First-principles data

Pb4HfTiSn2O12 (I4mm, #107); HSEsol (remark: doubtful: it includes the strain energy of another functional's geometry); enthalpy of mixing ΔH_mix from the P4mm end members Pb2TiSnO6 and Pb2HfSnO6: -0.082 meV/atom
Sn2GeSiO8 (C2, #5), Ge_i (q = 0) center, calculated in a cell of 24 atoms; HSE06@PBE; calculated largest energy gap near the Fermi level: 2.553 eV; calculated occupied-unoccupied gap: 2.553 eV
zinc-blende cadmium selenide; Stillinger-Weber (force field); arithmetic mean of the Voigt and Reuss shear moduli: 31.25 GPa; Hill-averaged Young's modulus: 78.48 GPa; elastic constant C11: 87.51 GPa; elastic constant C12: 36.53 GPa; elastic constant C44: 35.82 GPa; Voigt-Reuss-Hill Poisson ratio ν_VRH: 0.256; vs expt.: CdSe (F-43m): Young's modulus = 53 GPa (film, on GaSb (211)B substrate, nanoindentation); CdSe (P63mc): shear modulus = 15.29 GPa (polycrystal, 295 K, from pulse-echo speeds of sound), Poisson's ratio = 0.37
Ga2AlP3 (P-1, #2), Al_i (q = 0) center, 24 atoms per supercell, pure elements as reference; DFT (PBE); E_f: 1.89 eV